First-principles data

Compound; Space group; Case; experiment; Functional; Remark; Result
IrO4Sc; P21/c; -; -; SevenNet-0 (machine-learned potential); -; K0 149 GPa
(11-20) InSc2Se surface; P63/mmc; 3.6 Å slab; -; r2SCAN meta-GGA; -; WF 3.69 eV
CdI2-type Te2Zr; -; Pb-on-Zr substitution (Pb_{Zr}), with 25% lead; -; revTPSS; -; electronic DOS in a window of about ±0.4 eV centered on the Fermi energy 0.527 states/eV per atom
SeTa2; P4/nmm; B-on-Se substitution (B_{Se}), 1 of 8 replaced; -; rVV10; -; substitution energy E_sub 1.16 eV
Ba2PoMnO6; Fm-3m; (110) surface, 11.6 Å film; -; r2SCAN+rVV10; "not the ground state; doubtful: it includes the strain energy of another functional's geometry"; surface formation energy 1.35 J/m²
CoO6RaTe; P312; neutral O self-interstitial (O_{i}), 27 atoms per supercell; -; r2SCAN meta-GGA; -; largest host-atom relaxation distance 0.134 Å
Hf3PTe3; P21/m; neutral Te vacancy (3-fold site), 28-atom cell; -; HISS; -; electronic DOS in a window of about ±0.4 eV centered on the Fermi energy 0.305 states/eV per atom
(100) C2NbSi surface; Pmn21; 7.9 Å slab; -; HSE06 hybrid DFT; doubtful: it includes the strain energy of another functional's geometry; surface formation energy 1.91 J/m²
Co2NiRb2S4; Fmmm; neutral missing Ni atom (V_{Ni}), relative to the pure elements, supercell of 36 atoms; -; vdW-DF2; doubtful: it includes the strain energy of another functional's geometry; defect formation energy 1.16 eV
Mo5W4Zr; P4/mmm; -; -; r2SCAN+SOC; -; electronic DOS in a window of about ±0.2 eV centered on the Fermi energy 0.502 states/eV per atom
Tm2Si2O7; C2/m; -; volume = 12.69 Å³/atom (293 K, diffraction); r2SCAN meta-GGA; not the ground state; volume per atom 12.7 Å³/atom
(110) Ag3RhZn4 surface; P4/mmm; 10.8 Å slab; -; DFT-LDA; doubtful; electronic DOS in a window of about ±0.2 eV centered on the Fermi energy 0.332 states/eV per atom
Si5Ta4V2; C2/c; As-on-Si substitution (As_{Si}) (next to 3 Si, 5 Ta and 2 V), 1 of 20 replaced; -; r2SCAN+SOC; -; electronic DOS in a window of about ±0.4 eV centered on the Fermi energy 0.525 states/eV per atom
Ba5CrN5; C2/m; La substituting for Ba (site 2 of 4), 1 in 20; -; vdW-DF-cx; doubtful: the moment doesn't fit the electron count, so bands are partly filled on this k-mesh; "total magnetic moment per cell 0.776 μ_B; maximum local spin moment 0.063 μ_B"
CaCu2P2; P4/nmm; (100) surface, 4.0 Å film; -; BEEF-vdW; doubtful: it includes the strain energy of another functional's geometry; surface formation energy 0.75 J/m²
AgPtScZn; -; (110)-cut slab, ca. 9 Å thick, outermost silver exchanged for gold; -; DFT-LDA; doubtful; electronic DOS in a window of about ±0.2 eV centered on the Fermi energy 0.481 states/eV per atom
Pb4S6SeSn3; Cm; neutral missing Pb atom (V_{Pb}) (site 1 of 4), relative to the pure elements, supercell of 42 atoms; -; HSE06 hybrid DFT; doubtful: it includes the strain energy of another functional's geometry; defect formation energy 1.61 eV
As5BGa4; R3m; neutral missing Ga atom (V_{Ga}) (site 3 of 4), relative to the pure elements, supercell of 70 atoms; -; DFT (PBEsol); -; defect formation energy 2.52 eV
AgAlCu5Pt; R3m; -; -; r2SCAN meta-GGA; -; "a 4.175 Å; unit-cell edge length c 20.74 Å; mass density 10.31 g/cc; mean nearest-neighbour (NN) spacing 2.510 Å; minimum nearest-neighbour distance 2.464 Å"
Ni2PdPt; R-3m; -; -; DFT (PBEsol); -; magnetic moment 0.39 μB/atom
Ag7Cu3; Amm2; -; -; DFT (PBEsol); without LO-TO splitting; maximum zone-center phonon frequency (no LO-TO splitting) 208 cm⁻¹
BaO8V3; P21/m; -; -; SOGGA11; -; "calculated widest gap in the density of states around EF 1.913 eV; calculated HOMO-LUMO gap 0.306 eV"
Cu6La2Sr; -; (10-10)-cut slab, ~13 Å thick ({11-20} of the parent hexagonal lattice), outermost Cu replaced by Li; -; HISS; doubtful; WF 3.32 eV
AlFe3; Fm-3m; Mg-on-Al substitution (Mg_{Al}), 1 of 8 replaced; -; r2SCAN meta-GGA; -; "electronic DOS in a window of about ±0.4 eV centered on the Fermi energy 0.747 states/eV per atom; spin polarisation in the vicinity of the Fermi level -54.91 %; total magnetic moment per cell 60.01 μ_B; maximum local spin moment 2.675 μ_B"